Calculations on 3R-MoSe$_{2}$ (uniaxial strain ∥ [11$\bar{2}$0]: -1%) with HSE06+D3 yield a calculated minimum direct band gap of 2.063 eV, a strain energy of 1.248 meV per atom and a uniaxial normal stress (compression negative) of -1.912 GPa. Experimentally, unstrained MoSe2 (P63/mmc) has a smallest direct gap of 1.54 eV (spectroscopic ellipsometry). Calculations on LaLi$_{3}$Sb$_{2}$ (space group P$\bar{3}$m1) with DFT-LDA (remark: without LO-TO splitting) yield a highest Γ-point phonon frequency of 388 cm^-1. Calculations on ZnMg$_{4}$O$_{5}$ (space group R$\bar{3}$m) (+0.8% biaxial strain parallel to (0001)) with r2SCANh yield a calculated band-gap energy of 5.08 eV. Calculations on BiScS$_{3}$ (space group R3c) (uniaxial strain ∥ [1$\bar{1}$00]: +0.8%) with r2SCANh yield a calculated band-gap energy of 2.48 eV. With DFT-LDA, we obtain for AuLa$_{3}$ (space group P4/mmm) (remark: doubtful: it includes the strain energy of another functional's geometry) a formation energy of -0.33 eV per atom. Calculations on SiGe (space group I213) (on the lattice of SiSn) with hybrid DFT (HSE06) yield an electronic density of states near the Fermi level (within about 0.4 eV) of 0.075 states/eV per atom. With DFT (r2SCAN), we obtain for In$_{2}$AgCuSe$_{2}$Te$_{2}$ (space group P1) (remark: doubtful: the gap is so narrow that the bands may be inverted) an effective mass of electrons of 0.04 m0. With PET-MAD-S 1.6+D3(BJ) (machine-learned potential), we obtain for LaSc2F3At6 (space group Cm) a bulk elastic modulus of 30 GPa.